Simulation summary

[HSE03+SOC] O3ScY(10-11) surface [R-3], 4.5 Å film: calculated smallest direct gap = 3.810 eV
[PBEsol] AsCsZn(010) surface [C2/m], 10.4 Å film: calculated smallest direct gap = 1.242 eV
[HSE06] AlBMn [C2/m]: calculated smallest direct gap = 1.284 eV
[r2SCAN] Zr2TiSe6 [P-31m], sheet, 1 layer: calculated smallest direct gap = 0.843 eV
[HSE06] W2SeTe3 [Pmc21], sheet, 1 layer: calculated smallest direct gap = 1.596 eV
[HSE06] CaH4Pt(100) surface [Immm], 3.9 Å film: calculated smallest direct gap = 3.635 eV
[PBEsol] Ba5Sb4 [Cmce], (001) surface, 4.5 Å film: calculated smallest direct gap = 0.740 eV
[N12] CdMgSTe(11-20) surface [R3m], 6.5 Å film: calculated smallest direct gap = 1.931 eV
[LDA] Bi2CdK4(11-20) surface [R-3m], 6.1 Å film: calculated smallest direct gap = 0.591 eV
[HSEsol] CsLa2O4Rb(11-20) surface [P-6m2], 3.7 Å film: calculated smallest direct gap = 3.080 eV
[HSE06] P2Zn(100) surface [Pna21], 18.4 Å film: calculated smallest direct gap = 2.378 eV [observed: bulk P2Zn (P43212): smallest direct gap 2.46 eV (at an unstated temperature)]
[optB86b-vdW] defect wurtzite HC2N3(110) surface, 3.9 Å film: calculated smallest direct gap = 2.791 eV
[HSE06] AsKLi2 [Pmmn]: calculated smallest direct gap = 1.362 eV
[HSE06] BiIrP [P21/c]: calculated smallest direct gap = 0.616 eV, hole mass (harmonic mean over directions) = 0.339 m_e
[vdW-DF-cx] BaZnTiSe4 [P4/nbm], (100) surface, 4.1 Å film: calculated smallest direct gap = 2.017 eV
[r2SCAN] Ge5S2SeTe2(010) surface [Cm], 5.9 Å film: calculated smallest direct gap = 0.541 eV
[PBEsol] Hg2S3SeZn2(010) surface [Cm], 10.0 Å film: calculated smallest direct gap = 1.262 eV
[HSE06+D3] In8TeS2Se5 [Pm], sheet, 1 layer: calculated smallest direct gap = 2.352 eV
[HSE12] O2SrZn(010) surface [Pnma], 5.0 Å film: calculated smallest direct gap = 2.928 eV [observed: O2SrZn (Pnma): band gap 3.95 eV (nanostructure, optical absorption edge)]
[HISS] FIRb, slab cut parallel to the (101) plane, about 8 Å thick (on the ordered crystal's own axes), with Na for the outermost Rb: calculated smallest direct gap = 2.965 eV
[N12-SX] AlCaN3Si(100) surface [P21], 14.7 Å film: calculated smallest direct gap = 3.108 eV [observed: bulk AlCaN3Si (alloy, Cmc21): band gap 5.0 eV]
[HSE06] AgCs3F4 [Immm]: calculated smallest direct gap = 4.053 eV
[OFR2] As2KORbSc2 [I4mm] (remark: doubtful: the gap is so narrow that the bands may be crossed or inverted): calculated smallest direct gap = 0.193 eV
[HISS+SOC] AsGa4InSb4(100) surface [Imm2], 4.3 Å film: calculated smallest direct gap = 2.004 eV